DFT results

crystal; symmetry; method; result; measured
orange mercury(II) iodide; P42/nmc, tetragonal; r²SCAN+rVV10; "number of 5d electrons per mercury atom in filled states 10; occupied Hg 5d band center relative to the valence band maximum -6.24 eV; number of 5p electrons per iodine atom in filled states 5.4; occupied I 5p band center relative to the valence band maximum -1.59 eV"; -
CuIrTe4; C2/m; r²SCAN+rVV10; "orbital-resolved DOS at E_F for Cu 3d (eV⁻¹ per Cu atom) 0.13; orbital-resolved DOS at E_F for Ir 5d (eV⁻¹ per Ir atom) 0.26; orbital-resolved DOS at E_F for Te 5s (eV⁻¹ per Te atom) 0.019; orbital-resolved DOS at E_F for Te 5p (eV⁻¹ per Te atom) 0.42"; -
Ag4PdF7; P1, triclinic; r²SCAN; "onset of opposite-spin states below the top of the valence band 0.03 eV; opposite-spin CBM relative to the overall CBM 0.99 eV"; -
CuScSnSe3; Pnma, orthorhombic; r²SCAN; "hole mass along the b-axis 0.75 mₑ; m_h* along a 2.2 mₑ; m_h* (∥ c) 2.7 mₑ"; -
ScRuH3; Cmc21, orthorhombic; r²SCAN shifted to the HSE06 gap; "refractive index n_a at 589 nm 4.25; real part of the refractive index for E ∥ b at 589 nm 4.36; refractive index n_c at 589 nm 4.35"; -
Ba3GaBi; C2/m, monoclinic; r²SCAN+rVV10; "modulus of rigidity 9.8 GPa; Young modulus 25.5 GPa; transverse contraction ratio 0.29; calculated density 5.48 g/cm^3; K 19.7 GPa; elastic anisotropy index Aᵁ 0.85"; -
Mn3P; I-4; r²SCAN; density of states at the Fermi level 0.60 per eV per atom; -
GaPO4; P21; r²SCAN; conduction-band effective mass 0.55 mₑ; -
LaY2ScTe4; P2/m, monoclinic; r²SCAN+rVV10; "R(450 nm) 14 %; R(550 nm) 18 %; R(633 nm) 35 %; R(650 nm) 38 %"; -
C6H2BrClI2; P21, monoclinic; r²SCAN+rVV10; atomic volume 19 Å^3/atom; volume = 19.05 Å³/atom (173 K, diffraction)
Hf3Pd4P3; Pnma, orthorhombic; r²SCAN; "imaginary part of the interband dielectric function at 3 eV 16; imaginary part of the interband dielectric function at 5 eV 8.8"; -
Y7Ir2Bi2; Imm2, orthorhombic; r²SCAN; density of states at the Fermi level 0.49 per eV per atom; -